[PET-OMat-S (machine-learned potential)] MoPO5 (#85): volume = 13 Å³ per atom [lab value: MoPO5 (Cc): volume = 12.23 Å³/atom (300 K, diffraction)]
[DFT-r2SCAN] δ-WN (#187), (11-20) facet, 7.1 Å film: work function = 4.6 eV [lab value: WN (phase not stated): work function = 5 eV]
[DFT-HSE06] SrMg2FeH8 (P-3m1): calculated widest gap near the Fermi level = 3.772 eV, calculated gap between filled and empty levels = 3.772 eV
[revPBE+D3] In3AlGa2Se3Te3, free-standing 2D crystal (remark: doubtful): electron affinity = 4.2 eV
[r2SCAN+D3(BJ)] Mo2SSe2Te (#11): hole mass (harmonic mean over directions) = 1.113 m_e
[EAM (force field)] Ni5Cu (#8): bulk modulus = 152 GPa
[PET-OMat-S (machine-learned potential)] AuCuAl4 (#67), (1 1 0) facet, 11.0 Å film: surface energy = 0.8 J/m²
[DFT-PBE] ZrNiAl (#189), substitutional gallium impurity at the aluminum site, 16.7% Ga: lattice constant a = 6.893 Å, lattice constant c = 3.511 Å, mean distance from the doped site to its 12 nearest neighbours = 2.847 Å, change in volume per atom = -0.272 %
[GFN1-xTB (tight binding)] TiMoS3Se (#156), substitutional arsenic impurity at the sulfur site (site 3 of 3), 1 in 12 (remark: doubtful: it relaxed to a cell whose proportions differ from the given one's by over 8%): density of states within about 0.4 eV of the Fermi level = 0.394 states/eV per atom
[PBE0@PBE] PbSnO2 (#129): calculated band gap = 1.7 eV
[rVV10] Hf3Ge2 (P4/mbm), (100) surface, 10.6 Å film (remark: doubtful: it includes the strain energy of another functional's geometry): surface energy = 2.2 J/m²
[DFT-PBEsol] Ti4SnGeO12 (#21) (remark: doubtful: the cell and its end members may not have kept one structure): energy of mixing from Ti2SnO6 and Ti2GeO6 in the C222 structure = 2.606 meV/atom
[PW91] 4H-C, (0001) facet, 16.5 Å film, hydrogen-capped: surface energy relative to the bulk and H2 molecules = -1.058 J/m²
[TPSS] GeC3O8 (#5), substitutional gallium impurity at the carbon site (site 2 of 2), 1 in 6: net spin moment of the cell = 1 μB, largest spin moment on one atom = 0.157 μB
[DFT-r2SCAN] WO3 (#113): lattice constant a = 7.589 Å, lattice constant c = 3.895 Å
[DFT-PBE] InGa2Al3P5N (#8): energy of formation = -0.5 eV per atom
[RPBE+SOC] Si2CGe (#160), substitutional phosphorus impurity at the carbon site, 1 in 7: density of states within about 0.4 eV of the Fermi level = 0.204 states/eV per atom
[SevenNet-0+D3(BJ) (machine-learned potential)] Sc7InN8 (Cmmm), neutral N vacancy (site 4 of 4), 32-atom cell, from the pure elements: defect formation energy = 4.1 eV
[PET-OMAD-S+D3(BJ) (machine-learned potential)] BiSbSeTe2 (#10): lowest optical phonon at the zone centre (negative if imaginary) = 47.79 cm⁻¹
[DFT-r2SCAN] CaPtGa (Pnma), (010) surface, 8.8 Å film: work function = 3.6 eV
[DFT-PBE] NbWS4 (#6), free-standing 2D crystal, 1 layer: work function = 5.8 eV
[PET-OMat-S (machine-learned potential)] In3P2As (#156), substitutional cadmium impurity at the indium site (next to 3 As and 1 P), 1 in 12: substitution energy = 0.7 eV
[PW91] Na3SbSeS3 (#160), substitutional molybdenum impurity at the antimony site, 1 in 4: net spin moment of the cell = 1 μB, largest spin moment on one atom = 0.729 μB
[PET-OMat-S (machine-learned potential)] RbTiPBr2 (#187): bulk modulus = 35 GPa